Calculated properties

## PrSbTe in P4/nmm
Meep, on r²SCAN+rVV10 results
wire-grid PER at 248 nm: 33.1 dB
wire grid polarizer transmission (248 nm): 48 %

## CsErSe2 in R-3m
PBEsol, with the gap widened to HSE06's results
remark: 4f levels left out
electronic dielectric constant with a scissor shift to the HSE06 band gap: 5.2
static dielectric constant with the band gap corrected to the HSE06 value: 14.1

## Y4CN in Imma
r²SCAN, from the Fermi surface results
average plasma frequency: 2.59 eV

## chalcopyrite BeSiAs2
HSEsol results
εs: 10

## gadolinium scandate in P63cm, no. 185, temperature: 300, grain: 20
PBEsol results
remark: without scattering by spins
largest principal value of the PBEsol BTE lattice thermal conductivity tensor at 300 K: 10.83 W m⁻¹ K⁻¹
PBEsol-BTE mean phonon thermal conductivity at 300 K neglecting phonon-isotope scattering: 10.56 W m⁻¹ K⁻¹
lattice thermal conductivity along the a axis at 300 K from the Boltzmann transport equation with the PBEsol functional: 10.83 W m⁻¹ K⁻¹
PBEsol phonon thermal conductivity in the b direction at 300 K from Boltzmann transport theory: 10.83 W m⁻¹ K⁻¹
PBEsol phonon thermal conductivity in the c direction at 300 K from the Boltzmann transport equation: 9.50 W m⁻¹ K⁻¹
observed: GdScO3 (Pnma): thermal conductivity 3.5 W/(m K) (350 K, 3-omega)

## ZrTa2C3 in P-3m1
r2SCAN results
color coordinate difference a* − b*: 3.5

## BaSF in C2/m
HSE06, with r²SCAN's spin-orbit correction results
computed absorber energy bandgap (Eg) in the photodiode: 3.63 eV

## Zn2PN3 in Cmc21, no. 36
r2SCAN results
mean atomic volume: 10 Å³ per atom

## ScAlO3 in R-3
DD-RSH-CAM results
computed DD-RSH-CAM minimum direct gap minus fundamental gap: 0.12 eV

## SrLaMnNbO6 in Pc, no. 7
r²SCAN+U results
net magnetization: 0.0 μB/atom

## K2Cr3Te6(131) slab in C2/m, no. 12
r²SCAN+rVV10 results
surface energy γ: 0.4 J/m2

## ScGaN2 in Pna21, no. 33
HSE06 results
computed lowest direct bandgap: 4.53 eV
computed E_gap with SO coupling: 4.52 eV